When Cu1 Na1 Nb1 O6 Ta1 (R3, no. 146) is calculated with LDA (remark: without LO-TO splitting), the top optical phonon is 889 cm-1. When B20 CoGe (P2₁3, no. 198) (at 5 GPa) is calculated with PBE (remark: without LO-TO splitting), the top optical phonon is 296 cm-1. We ran PBEsol on As2 Ga1 In1 (P3m1, no. 156) (remark: without LO-TO splitting) and found that its top optical phonon is 253 cm-1. When cubic perovskite PbSnO₃ is calculated with MACE-MPA-0 (machine-learned potential) (remark: without LO-TO splitting), the top optical phonon is 624 cm-1. We ran PET-OMAD-S (machine-learned potential) on Ge1 Si7 (Cmm2, no. 35) (remark: without LO-TO splitting) and found that its top optical phonon is 505 cm-1. Experimentally, InAs (P63mc) has a highest zone-centre phonon of 217.2 cm⁻¹ (nanostructure, 78 K, Raman scattering). When wurtzite InAs (P63mc) (+1.5% biaxial strain in the (0001) plane) is calculated with GFN1-xTB (tight binding) (remark: without LO-TO splitting), the top optical phonon is 227 cm-1. We ran PET-MAD-S 1.6 (machine-learned potential) on Ba1 F4 Sr1 (P4/mmm, no. 123) (remark: without LO-TO splitting) and found that its top optical phonon is 339 cm-1. Measurements on unstrained SrTiO3 (cubic perovskite, Pm-3m) find a highest zone-centre phonon of 546 cm⁻¹ (earlier experimental reports). When cubic SrTiO3 (Pm-3m) (+2.4% biaxial strain in the (110) plane, other dimensions held) is calculated with rigid-ion Morse (force field) (remark: without LO-TO splitting), the top optical phonon is 661 cm-1.